Simulation summary

| Formula | Symmetry | Theory | Remark | Orientation-averaged shear modulus G [GPa] | Orientation-averaged Young's modulus [GPa] | Isotropic Poisson's ratio | c11 [GPa] | c12 [GPa] | c13 [GPa] | experiment |
|---|---|---|---|---|---|---|---|---|---|---|
| α-elemental tin | Fd-3m, no. 227 | rVV10 | - | 18.2 | 46.7 | 0.280 | 52.2 | 26.9 | 26.9 | C11 = 69 GPa (semiconducting form), C12 = 29.3 GPa (gray tin); Sn (I41/amd): shear modulus = 18.4 GPa (cast); Sn (tetragonal, I41/amd): Poisson's ratio = 0.33 (298 K); Sn (β, I41/amd): Young's modulus = 50 GPa (298 K) |
| chalcopyrite copper indium ditelluride | - | r2SCAN+rVV10 | - | 21.7 | 57.1 | 0.317 | 70.1 | 43.7 | 42.9 | Young's modulus = 64 GPa (chalcopyrite, ultrasound), Poisson's ratio = 0.313 |
| Co3O4 (cobaltosic oxide) | Fd-3m, no. 227 | HSE06+D3 | D3 may have made this false | 95.9 | 254 | 0.326 | 332 | 198 | 198 | shear modulus = 83.7 GPa (polycrystal, 295 K, resonant ultrasound spectroscopy), Young's modulus = 219 GPa (polycrystal, 295 K, resonant ultrasound spectroscopy), Poisson's ratio = 0.308 (polycrystal, 295 K, resonant ultrasound spectroscopy) |
| alpha-aluminum(III) oxide | - | LAK | - | 170 | 418 | 0.231 | 510 | 161 | 118 | shear modulus = 159 GPa (ceramic, 99.9% pure, sintered, sonic), Young's modulus = 390 GPa (99.5% Al2O3 ceramic), Poisson's ratio = 0.22 (α (corundum), 293 K), C11 = 497 GPa (corundum, 298 K), C12 = 163.6 GPa (α), C13 = 115 GPa (sapphire (corundum), 298 K) |